First-principles data

PrLuAgZn (P4mm); SevenNet-l3i5 (machine-learned potential) (remark: without LO-TO splitting); maximum zone-center phonon frequency (no LO-TO splitting): 122 1/cm
ordered Ta0.25Nb0.75Co2 (R3m); PET-OMat-S (machine-learned potential); lowest optical phonon frequency at Γ (imaginary shown as negative): 20.89 1/cm
Co7Cu (C2/m); MACE-MPA-0 (machine-learned potential); lowest optical phonon frequency at Γ (imaginary shown as negative): 130.5 1/cm
Pb5C3 (Pmm2); GGA-PBEsol; volume: 22.5 A^3/atom
Hf2ZrGeO8 (Pmm2); GGA-PBE; crystal density: 8.037 g/cm3; mean nearest-neighbour distance: 2.014 Å; cell parameter a: 3.532 Å; length of lattice vector b: 3.548 Å; c lattice constant: 10.70 Å; mean Ge-site bond distance (CN = 4): 1.977 Å
B2 CoFe (Pm-3m), under 3 GPa; GGA-PBEsol; net magnetization: 2.24 μ_B/atom; vs observed: CoFe (CsCl type (B2), Pm-3m) at ambient pressure: saturation moment per atom = 2.35 μB (atomically ordered)
ScNbH2 (Pmmm), +3.6% equibiaxial strain in (100), other strain components zero; r²SCAN; D(E) averaged from about 0.2 eV below to about 0.2 eV above E_F: 0.388 states/eV per atom
cubic Li3Sb, constrained to the Li3Bi lattice; PET-OMat-S (machine-learned potential) (remark: without LO-TO splitting); maximum zone-center phonon frequency (no LO-TO splitting): 299 1/cm
Li6CTe (P-6m2); GGA-PBE; D(E) averaged from about 0.2 eV below to about 0.2 eV above E_F: 0.109 states/eV per atom; elastic stiffness constant C11: 5.12 GPa; elastic stiffness constant C12: 87.79 GPa; elastic stiffness constant C13: 1.31 GPa; elastic stiffness constant C33: 76.48 GPa; elastic stiffness constant C44: 6.56 GPa
LiZrPt2 (Fm-3m); SCAN; D(E) averaged from about 0.2 eV below to about 0.2 eV above E_F: 0.412 states/eV per atom; ⟨v_F⟩: 8.668 10⁵ m/s
Ga6N5P (P-6m2); PBE+D3 (remark: doubtful: the gap is so narrow that the bands may be inverted); electron effective mass m*: 0.14 m_e
PbMgSe2 (P3m1); PET-MAD-S 1.6+D3(BJ) (machine-learned potential) (remark: without LO-TO splitting); maximum zone-center phonon frequency (no LO-TO splitting): 281 1/cm
Ni2MnTl (Fm-3m); PET-OMat-S (machine-learned potential); lowest optical phonon frequency at Γ (imaginary shown as negative): 133.5 1/cm
Li2Ge5 (P4/mbm); PET-OMAD-S (machine-learned potential); lowest optical phonon frequency at Γ (imaginary shown as negative): 27.80 1/cm
YScGaN3 (Imm2); GGA-PBEsol; electron effective mass m*: 0.34 m_e
ScIn3O6 (P-3m1); MACE-MPA-0 (machine-learned potential); volume: 13.7 A^3/atom
Li2NF (P-6m2), under 5 GPa; r²SCAN; D(E) averaged from about 0.2 eV below to about 0.2 eV above E_F: 0.099 states/eV per atom
RbC8 (P6/mmm), under biaxial strain of +1.5% in the (0001) plane; CHGNet 0.3.0 (machine-learned potential) (remark: doubtful: it relaxed to a cell whose proportions differ from the given one's by over 8%); strain energy E_s: 8.812 meV/atom; half-trace of the in-plane stress tensor (compression negative): 7.031 GPa
ScBiAl2O6 (P-3m1); GGA-PBEsol; crystal density: 5.840 g/cm3; mean nearest-neighbour distance: 1.937 Å; cell parameter a: 3.334 Å; c lattice constant: 11.93 Å; mean Bi-site bond distance (CN = 6): 2.336 Å
NiSb (Fm-3m); GGA-PBEsol; volume: 17.4 A^3/atom; vs observed: NiSb (P63/mmc): volume = 17.28 Å³/atom (diffraction)
Sn4HfGe3 (P3m1); SevenNet-l3i5 (machine-learned potential); volume: 29.9 A^3/atom
8H-SiC, under biaxial strain of +3% in the (10-10) plane; EDIP (force field); strain energy E_s: 27.25 meV/atom; half-trace of the in-plane stress tensor (compression negative): 13.49 GPa
CdI2 (P42/nmc), on the lattice of HgI2; LDA; VRH shear modulus G: 7.23 GPa; Young's modulus (Voigt–Reuss–Hill average): 19.11 GPa; elastic stiffness constant C11: 36.03 GPa; elastic stiffness constant C12: 7.60 GPa; elastic stiffness constant C13: 14.34 GPa; vs observed: unstrained CdI2 (CdI2 type, P-3m1): shear modulus = 8.51 GPa (298 K, Hill average of single-crystal elastic constants, Brillouin scattering)
Ga3AlP2As2 (Pmm2), -1% strain applied along the [001] axis; GGA-PBE; strain energy E_s: 0.603 meV/atom; σ (uniaxial, tension positive): -0.814 GPa